crystal & symmetry & case & theory & remark & result & experiment \\
\hline
D022 tantalum trialuminide & - & - & WC & - & V/N 15.6 Å³/atom & volume = 15.75 Å³/atom (293 K, diffraction) \\
HfMoC & P3m1 & - & DFT (r2SCAN) & doubtful & phonon-limited basal-plane resistivity at 300 K 122.2 uOhm cm; c-axis resistivity due to electron-phonon scattering at 300 K 167.9 uOhm cm; EPC constant λ 0.461; mean free path of electrons at 300 K 2.744 nm & - \\
cesium hexafluorogermanate (Cs2GeF6) & #225 & - & DFT (LDA) & - & V/N 18.1 Å³/atom & volume = 20.18 Å³/atom (diffraction) \\
AlInN3Sc & #156 & - & DFT-PBEsol & - & lattice constant a 3.122 Å; length of lattice vector c 7.612 Å; D_calc 5.913 g/cm^3; average nearest-neighbour interatomic distance 2.171 Å & - \\
C2HfNb & #123 & - & DFT-PBE & doubtful & DOS within ~0.4 eV of EF 0.296 states/eV per atom & - \\
C3Ta2Zr & #139 & - & DFT-PBEsol & - & D_calc 11.79 g/cm^3; average nearest-neighbour interatomic distance 2.225 Å; lattice constant a 3.193 Å; length of lattice vector c 13.51 Å; average distance from the Ta site to its 6 nearest neighbors 2.249 Å & - \\
zinc-blende indium(III) antimonide & - & - & DFT (LDA) & - & V/N 33.5 Å³/atom & volume = 33.85 Å³/atom (diffraction) \\
rock-salt lanthanum monosulfide & - & +1% (001) biaxial strain & DFT (r2SCAN) & - & V/N 26.0 Å³/atom & unstrained LaS (Fm-3m): volume = 24.24 Å³/atom (diffraction) \\
zinc-blende BP & F-43m & -1% uniaxial strain along [111] & DFT-PBEsol & - & shear modulus (VRH average) 165.9 GPa; E_Hill 378.0 GPa; E_strain 1.732 meV/atom; uniaxial stress (tension positive) -4.217 GPa; Hill-averaged Poisson ratio 0.140 & unstrained BP (F-43m): shear modulus = 136 GPa, Young's modulus = 324 GPa, Poisson's ratio = 0.19 \\
Al2As2InP & #119 & +1.5% (001) biaxial strain & DFT-PBEsol & - & lowest optical phonon frequency at Γ (imaginary shown as negative) 62.91 cm⁻¹; average lattice thermal conductivity at 300 K 17.35 W/(m K); κL (⊥ c, 300 K) 20.73 W/(m K); isotropic average of the lattice thermal conductivity tensor at 300 K in the absence of isotopic disorder 17.37 W/(m K) & - \\
AgBr4Cu3 & #221 & - & DFT (r2SCAN) & - & D_calc 6.214 g/cm^3; average nearest-neighbour interatomic distance 2.743 Å; lattice constant a 5.487 Å; mean bond length at the Ag site for 6-fold coordination 2.743 Å; mean bond length at the Cu site for 6-fold coordination 2.743 Å & - \\
LiMgRhSn & #216 & - & DFT-PBEsol & - & V/N 16.0 Å³/atom & - \\
CdF8Pb3 & #221 & - & DFT-PBE & - & bulk elastic modulus 73 GPa & - \\
Al3Co2Ir & #164 & - & DFT-PBEsol & - & V/N 12.1 Å³/atom & - \\
BaMg2Sb2 & #164 & - & rev-vdW-DF2 & - & V/N 33.3 Å³/atom & volume = 31.92 Å³/atom (diffraction) \\
4H-Ag & P63/mmc & started as P63/mmc & DFT-PBE & - & V/N 17.8 Å³/atom & volume = 18.04 Å³/atom (diffraction) \\